Formula & Symmetry & Case & Method & Remark & Result & experiment \\
\hline
RuB$_4$ & #58 & - & DFT-PBE & - & volume 8.2 Å3/atom & - \\
Si$_2$GeSn & #156 & external pressure of 2 GPa & MACE-MPA-0 (machine-learned potential) & without LO-TO splitting & ω$_{max}$(Γ) 413 cm^-1 & - \\
Ag & - & - & DFT-PBE & - & volume 17.8 Å3/atom & volume 16.87 Å³/atom (diffraction) \\
ZrHf$_3$S$_8$ & - & two-dimensional (2D) nanosheet & LAK & - & calculated band gap 1.81 eV & - \\
PbTiO$_3$ & #221 & fixed PbHfO$_3$ cell & GW (G0W0 from PBEsol) & - & calculated band gap 2.63 eV & - \\
InGaO$_3$ & #62 & - & DFT-PBEsol & - & ΔE$_f$ -1.74 eV per atom & - \\
YScAl$_2$N$_4$ & #65 & - & DFT-PBE & - & length of lattice vector a 6.330 Å; unit-cell parameter b 8.935 Å; c-axis length 3.162 Å; mass density 4.528 g/cm3; average nearest-neighbor distance 2.209 Å; minimum distance from Al to its nearest neighbors 2.235 Å & - \\
Ta2AsP & Imm2 & - & DFT-r2SCAN & - & length of lattice vector a 3.365 Å; unit-cell parameter b 3.402 Å; c-axis length 11.58 Å; mass density 11.72 g/cm3; average nearest-neighbor distance 2.551 Å; minimum distance from P to its nearest neighbors 2.522 Å & - \\
Pb$_3$S$_2$Se & #139 & +1.5% uniaxial deformation along [001], cell otherwise fixed & DFT-r2SCAN & - & average nearest-neighbor distance 3.001 Å; minimum distance from Se to its nearest neighbors 3.024 Å; longest Se–X distance (X = first-shell neighbor) 3.129 Å & - \\
Ti$_3$Mn$_3$InSb & #38 & +0.8% (001) biaxial strain & AM05 & doubtful & DOS within ~0.2 eV of E$_F$ 0.877 states/eV per atom; spin polarization near the Fermi level -13.21 %; maximum site-projected spin moment 2.385 μB & - \\
Zr$_4$PtZn & #12 & +2% (001) biaxial strain & DFT-PBEsol & - & volume 20.0 Å3/atom & - \\
cubic KSnI$_3$ & - & - & DFT-r2SCAN & - & length of lattice vector a 6.197 Å; mass density 3.758 g/cm3; average nearest-neighbor distance 3.355 Å & - \\